First-principles data

We ran PET-OMat-S (machine-learned potential) on monoclinic ZrO2 (P21/c) (-2.4% uniaxial strain along [010]) and found that its mean lattice thermal conductivity at 300 K is 8.841 W/(m K) and its mean lattice thermal conductivity at 300 K with a single isotope of each element is 8.919 W/(m K). When unstrained ZrO2 (monoclinic, P21/c) is measured, the thermal conductivity is 7.1 W/(m K) (ceramic, 298 K).
We ran PET-OMat-S (machine-learned potential) on rock-salt BaTe and found that its mean lattice thermal conductivity at 300 K is 6.166 W/(m K) and its mean lattice thermal conductivity at 300 K with a single isotope of each element is 6.320 W/(m K).
We ran PET-MAD-S 1.6 (machine-learned potential) on SrS2 (I4/mcm) (at 1.5 GPa) and found that its mean lattice thermal conductivity at 300 K is 6.232 W/(m K), its lattice thermal conductivity across the c axis at 300 K is 6.398 W/(m K), its lattice thermal conductivity along the c axis at 300 K is 5.902 W/(m K) and its mean lattice thermal conductivity at 300 K with a single isotope of each element is 6.279 W/(m K).
We ran PET-OMat-S+D3(BJ) (machine-learned potential) on CaIn<sub>2</sub>P<sub>2</sub> (R-3m) and found that its mean lattice thermal conductivity at 300 K is 7.776 W/(m K), its lattice thermal conductivity across the c axis at 300 K is 8.090 W/(m K), its lattice thermal conductivity along the c axis at 300 K is 7.148 W/(m K) and its mean lattice thermal conductivity at 300 K with a single isotope of each element is 7.801 W/(m K).
We ran PET-OMat-S+D3(BJ) (machine-learned potential) on wurtzite AlAs (P6<sub>3</sub>mc) and found that its mean lattice thermal conductivity at 300 K is 64.22 W/(m K), its lattice thermal conductivity across the c axis at 300 K is 63.58 W/(m K), its lattice thermal conductivity along the c axis at 300 K is 65.52 W/(m K) and its mean lattice thermal conductivity at 300 K with a single isotope of each element is 64.22 W/(m K). In experiments on AlAs (F-43m), the thermal conductivity is 84 W/(m K) (bulk, approximate value). In experiments on AlAs (sphalerite, F-43m), the thermal conductivity is 84 W/(m K) (300 K).
When CaO (P6<sub>3</sub>/mmc) is calculated with PET-OMat-S (machine-learned potential), the mean lattice thermal conductivity at 300 K is 14.02 W/(m K), the lattice thermal conductivity across the c axis at 300 K is 13.30 W/(m K), the lattice thermal conductivity along the c axis at 300 K is 15.46 W/(m K) and the mean lattice thermal conductivity at 300 K with a single isotope of each element is 14.35 W/(m K). In the lab, CaO (Fm-3m) shows a thermal conductivity of 14 W/(m K) (ceramic, pore-free) and a thermal conductivity of 13.9 W/(m K) (ceramic, pore-free).
When ordered In<sub>0.5</sub>Ga<sub>0.5</sub>As (R3m) is calculated with PET-OMAD-S (machine-learned potential), the mean lattice thermal conductivity at 300 K is 11.41 W/(m K), the lattice thermal conductivity across the c axis at 300 K is 12.61 W/(m K) and the mean lattice thermal conductivity at 300 K with a single isotope of each element is 11.47 W/(m K). Experimentally, In0.5Ga0.5As (alloy, F-43m) has a thermal conductivity of 0.05 W/(cm K) (polycrystal, lattice part, minimum of the alloy series).
We ran r2SCAN on gahnite (ZnAl<sub>2</sub>O<sub>4</sub>) (-1% biaxial strain in the (001) plane) and found that its mean lattice thermal conductivity at 300 K is 31.12 W/(m K), its lattice thermal conductivity across the c axis at 300 K is 31.13 W/(m K), its lattice thermal conductivity along the c axis at 300 K is 31.11 W/(m K) and its mean lattice thermal conductivity at 300 K with a single isotope of each element is 32.07 W/(m K). In experiments on unstrained ZnAl2O4 (Fd-3m), the thermal conductivity is 27.3 W/(m K) (ceramic, 97.0% dense, xenon flash).
When Ba3GaN3 (P63/m) is calculated with PET-OMat-S+D3(BJ) (machine-learned potential), the mean lattice thermal conductivity at 300 K is 2.501 W/(m K), the lattice thermal conductivity across the c axis at 300 K is 1.978 W/(m K), the lattice thermal conductivity along the c axis at 300 K is 3.546 W/(m K) and the mean lattice thermal conductivity at 300 K with a single isotope of each element is 2.506 W/(m K).
We ran PET-OMat-S (machine-learned potential) on YNiSb (F-43m) and found that its mean lattice thermal conductivity at 300 K is 8.075 W/(m K) and its mean lattice thermal conductivity at 300 K with a single isotope of each element is 8.299 W/(m K). Experiment gives it a thermal conductivity of 2.3 W/(m K) (300 K, lattice part).
When Mg<sub>2</sub>ZnO<sub>3</sub> (P-6m2) (-1% biaxial strain in the (0001) plane) is calculated with PET-OMAD-S (machine-learned potential), the mean lattice thermal conductivity at 300 K is 21.60 W/(m K), the lattice thermal conductivity across the c axis at 300 K is 18.25 W/(m K), the lattice thermal conductivity along the c axis at 300 K is 28.29 W/(m K) and the mean lattice thermal conductivity at 300 K with a single isotope of each element is 22.41 W/(m K).
We ran PET-OMAD-S (machine-learned potential) on ZnCd3Te4 (I-42m) and found that its mean lattice thermal conductivity at 300 K is 4.987 W/(m K), its lattice thermal conductivity across the c axis at 300 K is 5.104 W/(m K), its lattice thermal conductivity along the c axis at 300 K is 4.753 W/(m K) and its mean lattice thermal conductivity at 300 K with a single isotope of each element is 5.059 W/(m K).